orthorhombic CPbZr<sub>3</sub> in Pnma by DFT (r2SCAN) => volume 19.3 Å³ per atom
tetragonal Al<sub>4</sub>Co<sub>5</sub>Si in P4/mmm by DFT (r2SCAN) => volume 11.1 Å³ per atom
hexagonal NScZr<sub>2</sub> in P6<sub>3</sub>/mmc by DFT (r2SCAN) => volume 18.4 Å³ per atom
tetragonal Cu<sub>4</sub>Ge<sub>2</sub>Y in P4<sub>2</sub>/mnm by DFT (r2SCAN) => volume 15.1 Å³ per atom
InSnTe in R-3m by r2SCAN+rVV10 => volume 35.8 Å³ per atom
monoclinic ordered GeTe<sub>0.75</sub>S<sub>0.25</sub> in P2/c by r2SCANh => volume 26.6 Å³ per atom
monoclinic Ga<sub>2</sub>Rb<sub>2</sub>Se<sub>3</sub> in C2/m by r2SCAN+rVV10 => volume 29.4 Å³ per atom
rhombohedral Li<sub>2</sub>Mg<sub>3</sub>Si<sub>2</sub> in R3m by r2SCAN+rVV10 => volume 18.1 Å³ per atom
orthorhombic Mo<sub>3</sub>RhTa<sub>4</sub> in Pmmm by DFT (r2SCAN) => volume 16.4 Å³ per atom
orthorhombic Ge<sub>3</sub>La<sub>3</sub>Ru in Cmcm by DFT (r2SCAN) => volume 24.0 Å³ per atom
triclinic Hg<sub>8</sub>RuTe<sub>12</sub>Zn<sub>3</sub> in P1 by r2SCAN+rVV10 => volume 32.2 Å³ per atom
trirutile O<sub>6</sub>Ta<sub>2</sub>V by r2SCAN+U => volume 11.6 Å³ per atom; vs experiment: volume = 11.05 Å³/atom (diffraction)
TaTeS in P21/m by r2SCAN+rVV10 => volume 23.3 Å³ per atom
hexagonal Ga<sub>7</sub>Pd<sub>12</sub>Sr<sub>2</sub> in P-6 by DFT (r2SCAN) => volume 17.0 Å³ per atom
monoclinic Hg<sub>3</sub>S<sub>2</sub>Te in Cc by hybrid DFT (HSE06) => volume 28.8 Å³ per atom
orthorhombic C<sub>2</sub>Cr<sub>4</sub>GaOs in Pmmn, without spin polarization by DFT (r2SCAN) => volume 10.8 Å³ per atom
tetragonal In<sub>2</sub>MgN<sub>4</sub>Sn in I-42m by DFT (r2SCAN) => volume 14.8 Å³ per atom
body-centered cubic sulfur hexafluoride by DFT (r2SCAN) => volume 14.5 Å³ per atom; vs experiment: SF6 (C2/m): volume = 12.64 Å³/atom (diffraction)
Ta63NbN64 in Fm-3m by DFT-PBEsol => volume 10.5 Å³ per atom
orthorhombic CdMg<sub>2</sub>S<sub>2</sub>Se in Cmc2<sub>1</sub> by hybrid DFT (HSE06) => volume 24.7 Å³ per atom
Chevrel-phase Mo<sub>3</sub>Te<sub>4</sub> by DFT (r2SCAN) => volume 26.4 Å³ per atom; vs experiment: volume = 24.94 Å³/atom (293 K, diffraction)
monoclinic O<sub>7</sub>Sc<sub>2</sub>Ti<sub>2</sub> in C2/m by HSEsol => volume 12.8 Å³ per atom
rutile tin dioxide by DFT (r2SCAN) => volume 12.1 Å³ per atom; vs experiment: volume = 11.92 Å³/atom (diffraction)
trigonal O<sub>9</sub>Sc<sub>2</sub>V<sub>4</sub> in P-3c1 by DFT (r2SCAN) => volume 10.6 Å³ per atom